Simulation summary

[PBE+D3] MgCdInGa₃O₈ (space group R3m, #160): formation energy = -1.9 eV/atom
[PBEsol] ordered AlSe₀.₅S₀.₅, neutral Se vacancy (VSe) in a sheet, 36-atom cell: height between the outermost atoms = 5.122 Å, mean outward shift of the defect site's first shell of neighbours = -0.282 Å, largest shift of a host atom = 0.349 Å
[PBE] Ta₂HfC₃ (tantalum hafnium carbide) (space group I4/mmm, #139) (remark: doubtful): density of states within about 0.4 eV of the Fermi level = 0.288 states/eV per atom
[PBE+D3(BJ)] indium arsenide, (110)-cut slab, about 9 Å thick, with P for the outermost As: ionization energy = 5.2 eV
[SCAN] Y₂Sc₄AlGaN₈ (space group P1, #1): hole mass (harmonic mean over directions) = 0.530 m_e
[optB88-vdW] InAl₂P₃ (indium aluminum phosphide) (space group I-4m2, #119), (100)-oriented surface, 5.9 Å film: ionization energy = 5.7 eV
[LDA] intermetallic Ag₂PdSn (100) surface (space group Pmmn, #59), 9.2 Å film: density of states within about 0.2 eV of the Fermi level = 0.370 states/eV per atom
[PW91] zinc zirconate (space group C2/m, #12): volume = 14 Å³/atom
[PBEsol] Ta₂ZrN₃ (tantalum zirconium nitride) (space group P-6m2, #187), Cl dopant on a N site (ClN) (site 3 of 4), 5.56% Cl: density of states within about 0.4 eV of the Fermi level = 0.408 states/eV per atom
[MACE-MPA-0 (machine-learned potential)] Si3GeO8 (space group P1): volume = 18 Å³/atom
[PBE] intermetallic RuIrZnSn (110) surface (space group P4mm, #99), 6.6 Å film (remark: doubtful: it includes the strain energy of another functional's geometry): surface energy = 1.4 J/m2
[HSE06] Al₃AsSb₂ (11-20) surface (space group P3m1, #156), 8.5 Å film: ionization energy = 5.4 eV
[HSEsol] In₂GaSbAs₂ (11-20) surface (space group P3m1, #156), 6.6 Å film: calculated smallest direct gap = 1.205 eV
[r2SCAN] YCBr (space group C2/m, #12), neutral C self-interstitial (Cᵢ), 24-atom cell: density of states within about 0.4 eV of the Fermi level = 0.130 states/eV per atom
[PBE] AlBN₂ (space group P3m1, #156), neutral N vacancy (VN) (next to 1 Al and 3 B), 36-atom cell, from the pure elements (remark: doubtful: it includes the strain energy of another functional's geometry): formation energy = 4.8 eV
[PW91] SiGe3N4O2 (space group P1), neutral N vacancy (site 1 of 4), 30-atom cell (remark: doubtful): net spin moment of the cell = 1 μB
[revPBE] Sn₃GeSi₂ (010) surface (space group Imm2, #44), 4.3 Å film, hydrogen-capped: calculated band gap = 0.7 eV
[LDA] 1T-Sc₂CCl₂: calculated band gap = 0.6 eV
[PET-MAD-S 1.6 (machine-learned potential)] NbMoS₄ (niobium molybdenum sulfide) (space group Pmn2₁, #31): bulk modulus = 86 GPa
[HSE06@PBE] Mg₃SSeTe (11-20) surface (space group P3m1, #156), 8.5 Å film: ionization energy = 6.2 eV
[LDA] TaMo₃S₆Se₂ (space group Pm, #6) (remark: doubtful: it includes the strain energy of another functional's geometry): formation energy = -1.0 eV/atom
[LAK] ferroelectric lithium tantalate (space group R3c, #161): volume = 11 Å³/atom; vs expt.: volume = 10.57 Å³/atom (293 K, diffraction)
[LDA] B27 titanium monosilicide, neutral interstitial O atom (Oᵢ), 32-atom cell: density of states within about 0.4 eV of the Fermi level = 0.451 states/eV per atom
[PBEsol] Mg₃CdZn₂O₆ (magnesium cadmium zinc oxide) (space group P3m1, #156) (remark: doubtful: the cell and its end members may not have kept one structure): energy of mixing from Mg2ZnO3 and Cd2ZnO3 in the P-3m1 structure = 15.55 meV/atom
[r2SCAN] antiperovskite Ca3PbO (space group Pm-3m), Cd substituting for Pb, 1 in 8: lattice constant a = 4.848 Å, mean distance from the doped site to its 12 nearest neighbours = 3.426 Å, change in volume per atom = 0.116 %
[PBE+D3(BJ)] SbGaSe₂Te (space group Pm, #6): density of states within about 0.4 eV of the Fermi level = 0.300 states/eV per atom
[HSE06@PBE] ordered AlTe₀.₅S₀.₅, two-dimensional structure (remark: doubtful): ionization energy = 5.3 eV
[PET-OMAD-S (machine-learned potential)] ordered Mg₂.₅Zn₂.₅Ag (space group Pm, #6): shear modulus (Hill average) = 24.86 GPa, Young's modulus (Hill average) = 65.00 GPa
[PBE] ordered Sc₀.₅Ga₀.₅N (space group P3m1, #156): volume = 13 Å³/atom
[AM05] Ti₂N₂O (space group Cmc2₁, #36): calculated band gap = 2.1 eV
[PBE] Nb2CN (space group Imm2), S substituting for N, 25% S: density of states within about 0.4 eV of the Fermi level = 0.460 states/eV per atom
[r2SCAN] antifluorite potassium telluride: calculated smallest direct gap = 2.639 eV